First-principles data

[DFT (PBE)] Ni2Nd2Mg (#127): cell length a = 7.487 angstrom, unit cell dimension c = 3.884 angstrom [observed: a = 7.525 Å (X-ray diffraction)]
[rev-vdW-DF2] CdCl2-type nickelous chloride, -2% biaxial strain in the (0001) plane: cell length a = 3.380 angstrom, unit cell dimension c = 17.20 angstrom, D_calc = 3.795 g/cm³, average nearest-neighbor distance = 2.367 angstrom, distance from nickel to the closest atom in its first coordination shell = 2.367 angstrom, d_max from Ni to its first coordination shell = 2.367 angstrom [observed: unstrained NiCl2 (R-3m): a = 3.48 Å; unstrained NiCl2 (hexagonal, R-3m): density 3.55 g/cm³ (298 K)]
[r2SCAN meta-GGA] SnSi2CGe2 (#156): cell length a = 3.792 angstrom, unit cell dimension c = 18.86 angstrom, D_calc = 4.697 g/cm³, average nearest-neighbor distance = 2.215 angstrom, distance from carbon to the closest atom in its first coordination shell = 1.896 angstrom, d_max from C to its first coordination shell = 1.902 angstrom
[r2SCAN meta-GGA] TiZrHf2Si4 (#6): cell length a = 5.198 angstrom, unit-cell edge length b = 3.740 angstrom, unit cell dimension c = 6.830 angstrom, D_calc = 7.609 g/cm³, average nearest-neighbor distance = 2.557 angstrom, β (conventional cell) = 90.54 deg
[PBE+U] Ta2CuMn2O8 (#2): cell length a = 5.404 angstrom, unit-cell edge length b = 5.519 angstrom, unit cell dimension c = 6.145 angstrom
[DFT (PBE)] Al2NiV3B (#227): cell length a = 11.17 angstrom
[DFT-LDA] Al3BN4 (P3m1), at 4 GPa: cell length a = 2.945 angstrom, unit cell dimension c = 9.531 angstrom, D_calc = 3.427 g/cm³, average nearest-neighbor distance = 1.736 angstrom, distance from boron to the closest atom in its first coordination shell = 1.503 angstrom, d_max from B to its first coordination shell = 1.503 angstrom
[DFT (PBEsol)] InAl3PAs3 (Cm): cell length a = 8.103 angstrom, unit-cell edge length b = 8.091 angstrom, unit cell dimension c = 6.996 angstrom, D_calc = 4.003 g/cm³, average nearest-neighbor distance = 2.428 angstrom, β (conventional cell) = 125.2 deg
[DFT (PBEsol)] VTiNb2O8 (#8), +1.5% uniaxial strain along [010]: cell length a = 12.14 angstrom, unit-cell edge length b = 3.958 angstrom, unit cell dimension c = 6.545 angstrom, D_calc = 4.546 g/cm³, average nearest-neighbor distance = 1.897 angstrom, distance from vanadium to the closest atom in its first coordination shell = 1.849 angstrom
[DFT (PBEsol)] NiPd2RuGe2 (#115): cell length a = 3.634 angstrom, unit cell dimension c = 6.412 angstrom, D_calc = 10.15 g/cm³, average nearest-neighbor distance = 2.427 angstrom, distance from ruthenium to the closest atom in its first coordination shell = 2.422 angstrom, d_max from Ru to its first coordination shell = 2.570 angstrom
[DFT (PBEsol)] NiPtS2 (#47), -1.5% biaxial strain in the (001) plane: cell length a = 3.202 angstrom, unit-cell edge length b = 3.437 angstrom, unit cell dimension c = 5.977 angstrom, D_calc = 8.027 g/cm³, average nearest-neighbor distance = 2.194 angstrom, distance from nickel to the closest atom in its first coordination shell = 2.155 angstrom
[DFT (PBE)] Ru2LaKO6 (#123): cell length a = 4.002 angstrom, unit cell dimension c = 7.716 angstrom, D_calc = 6.399 g/cm³, average nearest-neighbor distance = 2.115 angstrom
[DFT (PBEsol)] KCrAs2O7 (C2), -1.5% biaxial strain in the (001) plane (remark: doubtful: the cells may differ in a second way, such as a distortion that only some of them made, so their differences needn't come from the stated change): cell length a = 7.475 angstrom, unit cell dimension c = 7.336 angstrom, D_calc = 2.974 g/cm³, average nearest-neighbor distance = 1.821 angstrom, distance from oxygen to the closest atom in its first coordination shell = 1.695 angstrom, d_max from O to its first coordination shell = 1.787 angstrom
[DFT (PBE)] Mn7NaO7F (#156), +0.8% uniaxial strain along [0001] (remark: not the ground state): cell length a = 3.445 angstrom, unit cell dimension c = 22.02 angstrom, D_calc = 3.953 g/cm³, average nearest-neighbor distance = 2.079 angstrom, distance from manganese to the closest atom in its first coordination shell = 2.051 angstrom, d_max from Mn to its first coordination shell = 2.137 angstrom
[DFT (PBEsol)] hafnium titanate (HfTiO4) (#59), at 4 GPa: cell length a = 3.434 angstrom, unit-cell edge length b = 3.466 angstrom, unit cell dimension c = 10.12 angstrom, D_calc = 8.008 g/cm³, average nearest-neighbor distance = 1.973 angstrom, distance from oxygen to the closest atom in its first coordination shell = 1.936 angstrom [observed: HfTiO4 (Pbcn) at ambient pressure: density 7.21 g/cm³]
[DFT (PBEsol)] SnRuSr2O6 (#87), -0.8% biaxial strain in the (001) plane: cell length a = 5.542 angstrom, unit cell dimension c = 8.167 angstrom, D_calc = 6.501 g/cm³, average nearest-neighbor distance = 2.102 angstrom, distance from tin to the closest atom in its first coordination shell = 2.038 angstrom, d_max from Sn to its first coordination shell = 2.086 angstrom
[PBE+U] VI3O9 (P63): cell length a = 9.365 angstrom, unit cell dimension c = 5.441 angstrom
[rev-vdW-DF2] Sn3SSe5 (#156): cell length a = 3.836 angstrom, unit cell dimension c = 18.17 angstrom, D_calc = 5.615 g/cm³, average nearest-neighbor distance = 2.716 angstrom
[DFT (PBEsol)] AlGaN2 (#156), +1% uniaxial strain along [0001]: cell length a = 3.141 angstrom, unit cell dimension c = 10.28 angstrom, D_calc = 4.715 g/cm³, average nearest-neighbor distance = 1.917 angstrom, distance from aluminum to the closest atom in its first coordination shell = 1.907 angstrom, d_max from Al to its first coordination shell = 1.910 angstrom
[DFT (PBE)] β-trisilicon tetranitride: cell length a = 7.664 angstrom, unit cell dimension c = 2.926 angstrom, D_calc = 3.130 g/cm³, average nearest-neighbor distance = 1.745 angstrom, distance from silicon to the closest atom in its first coordination shell = 1.743 angstrom, d_max from Si to its first coordination shell = 1.749 angstrom [observed: a = 7.608, c = 2.911 Å (hexagonal, 298 K, hexagonal form with the shorter c axis), density 3.21 g/cm³ (ceramic, 298 K, hot-pressed with 1% MgO, buoyancy)]
[DFT (PBE)] NiCoFe (#107), at 16 GPa: cell length a = 2.433 angstrom, unit cell dimension c = 10.54 angstrom, D_calc = 9.232 g/cm³, average nearest-neighbor distance = 2.432 angstrom, distance from iron to the closest atom in its first coordination shell = 2.433 angstrom, d_max from Fe to its first coordination shell = 2.474 angstrom
[DFT (PBE)] Al4OsMn (#123): cell length a = 4.332 angstrom, unit cell dimension c = 5.407 angstrom
[DFT (PBEsol)] Sc2GeSi (Amm2), +0.5% biaxial strain in the (001) plane: cell length a = 3.705 angstrom, unit-cell edge length b = 3.984 angstrom, unit cell dimension c = 9.898 angstrom, D_calc = 4.333 g/cm³, average nearest-neighbor distance = 2.626 angstrom, distance from scandium to the closest atom in its first coordination shell = 2.727 angstrom
[DFT (PBE)] ZnMgF4 (#141), at 5 GPa: cell length a = 4.968 angstrom, unit cell dimension c = 9.934 angstrom, D_calc = 4.487 g/cm³, average nearest-neighbor distance = 2.143 angstrom, distance from fluorine to the closest atom in its first coordination shell = 2.140 angstrom, d_max from F to its first coordination shell = 2.525 angstrom